Computed values

Calculations on V$_{2}$S in P4/nmm with LDA yield a volume of 13 Å3/atom.
With PET-MAD-S 1.6 (machine-learned potential), we obtain for Sc$_{3}$PdGa$_{2}$ in P4/mmm a volume of 18 Å3/atom.
With vdW-DF3-opt2, we obtain for Ca$_{10}$N$_{4}$SeS$_{3}$ in P1 a volume of 21 Å3/atom.
With PBEsol, we obtain for MgPb$_{3}$S$_{2}$SeTe in I4mm a volume of 27 Å3/atom.
With r2SCAN, we obtain for V2GaB in R3m a volume of 12 Å3/atom.
With r2SCAN, we obtain for Sc2In3N5 in R3m a volume of 15 Å3/atom.
With HSE06, we obtain for Cr$_{2}$TeO$_{6}$ in P4$_{2}$/mnm a volume of 10 Å3/atom. When Cr2TeO6 (P42/mnm) is measured, the volume is 10.35 Å³/atom (diffraction).
Calculations on BaSn$_{2}$O$_{3}$ in C2/c with MACE-MPA-0 (machine-learned potential) yield a volume of 22 Å3/atom.
With PBEsol, we obtain for Mn$_{4}$Rh$_{8}$AlSi$_{3}$ in Pm$\bar{3}$m a volume of 13 Å3/atom.
Calculations on RuIrCuAl in P4mm with r2SCAN yield a volume of 13 Å3/atom.
Calculations on Ti$_{5}$Cu$_{2}$Ni in I4/mmm with r2SCAN yield a volume of 15 Å3/atom.
Calculations on Y$_{6}$MgZn$_{3}$Ga$_{2}$ in Cm with PBEsol yield a volume of 22 Å3/atom.
With r2SCAN, we obtain for K$_{2}$CdSbH in P2$_{1}$/m a volume of 29 Å3/atom.
With PBEsol, we obtain for PtPd in P$\bar{6}$m2 a volume of 15 Å3/atom.
With MACE-MPA-0 (machine-learned potential), we obtain for tetragonal Au2SeSO8 in P-4, tetragonal a volume of 16 Å3/atom.
With r2SCAN, we obtain for In$_{2}$AlSb$_{3}$ in Imm2 a volume of 33 Å3/atom.
With SevenNet-l3i5 (machine-learned potential), we obtain for V$_{2}$CuNi in C2/m (remark: doubtful: it relaxed to a cell whose proportions differ from the given one's by over 8%) a volume of 12 Å3/atom.
With EAM (force field), we obtain for TiCo$_{3}$Ni$_{5}$ in Imm2 a volume of 12 Å3/atom.
Calculations on Ta3NbS8 in Imm2 with r²SCAN+D3(BJ) yield a volume of 19 Å3/atom.
With PBEsol+D3(BJ), we obtain for Ba$_{3}$As$_{2}$S$_{8}$ in P$\bar{3}$m1 a volume of 25 Å3/atom.
With r2SCAN, we obtain for ZrAuCu$_{4}$ in F$\bar{4}$3m a volume of 14 Å3/atom.
Calculations on CoGa$_{2}$Al$_{6}$ in Immm with r²SCAN+rVV10 yield a volume of 17 Å3/atom.
With PBEsol, we obtain for Mg$_{2}$LaPd in Cmcm a volume of 23 Å3/atom.
With MACE-MPA-0 (machine-learned potential), we obtain for Sc$_{6}$HfZrO$_{12}$ in Pm a volume of 11 Å3/atom.
Calculations on Zr$_{2}$PdPtIn$_{4}$ in P4/mmm with PBEsol yield a volume of 19 Å3/atom.
Calculations on Ba$_{2}$Ge$_{2}$As$_{3}$P in C2 with PBEsol+D3(BJ) yield a volume of 26 Å3/atom.
Calculations on BaPdCl$_{4}$ in Pbcn with r²SCAN+D3(BJ) yield a volume of 27 Å3/atom. Experiment gives BaPdCl4 (Pbcn) a volume of 27.02 Å³/atom (diffraction).
Calculations on W$_{7}$Ag in Cmmm with r2SCAN yield a volume of 16 Å3/atom.
Calculations on YSc3Si6Ge6 in Cm with PBEsol yield a volume of 18 Å3/atom.
With r2SCAN, we obtain for Pb$_{4}$Se$_{3}$Te in P4/mmm a volume of 31 Å3/atom.
Calculations on Na$_{2}$ZnCuF$_{6}$ in Amm2 with SevenNet-0 (machine-learned potential) yield a volume of 12 Å3/atom.
With r2SCAN, we obtain for Sc$_{2}$InAl$_{2}$N$_{5}$ in Imm2 a volume of 10 Å3/atom.